ordered Sc0.5Al0.5N (I41/amd) (-3% biaxial strain in the (110) plane) was studied in DFT-PBEsol (remark: doubtful), where its ε(0) equals 75.0.

Within r2SCAN+D3(BJ)-ATM, CaSnO3 (Cmcm) (+1% uniaxial strain along [100]) is found to have an ε(0) of 12.5. Experiment gives unstrained CaSnO3 (perovskite, Pnma) a static permittivity of 14 (ceramic, 293 K, at 1 MHz).

Within DFT-PBEsol, Tl2LiAgThO4 (Cm) is found to have an ε(0) of 15.0.

Within DFT-r2SCAN, KNaS4ScY (P2/m) is found to have an ε(0) of 16.5.

LaLuTa2O8 (lanthanum lutetium tantalum oxide) (C2) was studied in DFT-PBEsol, where its ε(0) equals 21.7.

AuBrCa2O2 (R-3m) (-4.5% biaxial strain in the (0001) plane) was studied in DFT-r2SCAN, where its ε(0) equals 7.9.

Within DFT-r2SCAN, GeHgRb2Se4 (I-42m) (-1% biaxial strain in the (100) plane) is found to have an ε(0) of 9.6.

Within r2SCAN+D3(BJ)-ATM, RbSc2F7 (rubidium scandium fluoride) (Cmmm) is found to have an ε(0) of 8.4.

SrNb2Se6 (strontium niobium selenide) (C2/m) was studied in DFT-r2SCAN (remark: doubtful), where its ε(0) equals 25.2.

LaLu3O6 (Pmn21) was studied in DFT-r2SCAN, where its ε(0) equals 25.2.

SrHe2TiF6 (Fm-3m) (on the lattice of CaHe2TiF6) was studied in DFT-r2SCAN, where its ε(0) equals 5.8.

Within DFT-PBEsol, Sr2AlNbO6 (strontium aluminum niobium oxide) (I4/m) is found to have an ε(0) of 27.1. In the lab, Sr(Al0.5Nb0.5)O3 (alloy, cubic) shows a static permittivity of 17.3.

Within DFT-r2SCAN, BaSnO3 (barium tin oxide) (R-3) is found to have an ε(0) of 12.5. As measured, BaSnO3 (perovskite, Pm-3m) has a static permittivity of 18 (298 K).

zinc-blende ZnSe (F-43m) (at 2 GPa) was studied in DFT-PBEsol, where its ε(0) equals 9.9. Experimentally, ZnSe (zincblende, F-43m) at ambient pressure has a static permittivity of 9.2.

Within DFT-r2SCAN, BrCdCl5KSb (P1) is found to have an ε(0) of 12.2.

Within DFT-r2SCAN, Na2MgSnSe4 (I-4) (at 0.5 GPa) is found to have an ε(0) of 7.8.

ORb6Te2 (P-3m1) was studied in r2SCAN+D3(BJ)-ATM, where its ε(0) equals 8.3.

Within DFT-PBEsol, ScYAl2N4 (scandium yttrium aluminum nitride) (P2/m) (remark: doubtful) is found to have an ε(0) of 37.3.

Within DFT-PBEsol, MgCdS2 (I-42d) is found to have an ε(0) of 7.9.

Within DFT-r2SCAN, high-temperature BaO3Si is found to have an ε(0) of 12.3. Measurements on it find a static permittivity of 11.1 (polycrystal, 92.4% dense, Hakki-Coleman resonator).

Within BLYP, Cl6GeRbSc (P312) is found to have an ε(0) of 14.2.

Ca3SnF2 (calcium tin fluoride) (Cmcm) was studied in DFT-PBEsol (remark: doubtful), where its ε(0) equals 24.5.

Ga3Hf2Ir3Mg3Ti (Imm2) was studied in DFT-r2SCAN, where its ε(0) equals 33.8.

Within DFT-PBEsol, ZnCdGa4O8 (C2/m) (+3.6% shear strain between [001] and [010]) (remark: doubtful) is found to have an ε(0) of 13.4.